ZrSiC2 in P63mc by r2SCAN+rVV10 => calculated minimum direct energy gap 0.981 eV
Cu6MoS4Se4Sn in Imm2, no. 44 by HSE06 => calculated minimum direct energy gap 1.390 eV, hole conductivity effective mass (directional harmonic mean) 0.473 m0
ordered Ga0.25Al0.75P0.75Sb0.25 in Pmm2, no. 25 by evGW0@r2SCAN => calculated minimum direct energy gap 1.736 eV
ordered BeCd0.25Zn0.75Te2 in P3m1, no. 156 by PBEsol0 => calculated minimum direct energy gap 2.985 eV
ordered CdS0.25Se0.5Te0.25 in P-4m2, no. 115 by PBEsol+D3(BJ)-ATM => calculated minimum direct energy gap 0.483 eV
La2S3 in R-3, no. 148, with the lattice vectors of Lu2S3 by RS-DDH => calculated minimum direct energy gap 3.133 eV; vs measured: unstrained La2S3 (γ, Th3P4-defect structure, I-43d): optical gap = 2.8 eV
zinc-blende BP by TASK => calculated minimum direct energy gap 3.593 eV; vs measured: BP (F-43m): smallest direct gap = 4.25 eV (film, photo- and electroreflectance)
Ge in Cmcm by N12-SX => calculated minimum direct energy gap 0.915 eV
KNa2POS3 in Cm, +4.5% biaxial strain in the (001) plane, other dimensions held by revM06 => calculated minimum direct energy gap 5.934 eV
ordered Si0.75Ge0.25O2 in Pmmm, no. 47 by MS1 => calculated minimum direct energy gap 4.688 eV
BBaKO3 in C2/m, no. 12 by HSE06 => calculated minimum direct energy gap 5.253 eV
ordered Rb0.75Na0.25I2 in Cm, no. 8 by HSE06 => calculated minimum direct energy gap 1.974 eV
Mg2S3Zn in P-3m1, no. 164 by SCAN => calculated minimum direct energy gap 2.669 eV
Sr3PtO4 in I4/mmm, on the lattice of Ba3PtO4 by RS-DDH => calculated minimum direct energy gap 4.040 eV
YHBr2 in P63/mmc, -2.4% biaxial strain in the (0001) plane by rSCAN => calculated minimum direct energy gap 4.163 eV
AgCuMgS2 in Pccm, no. 49, under an applied pressure of 1.5 GPa by HSE06 => calculated minimum direct energy gap 3.371 eV